According to SCAN, perovskite KMgF3 in Pm-3m has a cell length a of 3.956 Å. In the lab, it shows a = 4.008 Å (cubic perovskite).
According to BEEF-vdW, with its ensemble's spread, pyrite-type manganese ditelluride in #205 has a heat of formation of -0.20 eV per atom. As measured, it has a formation enthalpy of -0.434 eV/atom (298 K).
At the BEEF-vdW level, TlAgTe2 in #119 shows a calculated bandgap of 0.00 eV. When TlAgTe2 (phase not stated) is measured, the band gap is 0.6 eV.
At the RPBE level, YGa in #63 shows a cell length a of 4.385 Å, a b lattice parameter of 11.016 Å and a lattice parameter c of 4.112 Å. Experiment gives it a = 4.302, b = 10.86, c = 4.073 Å (diffraction, on the paper's own axes).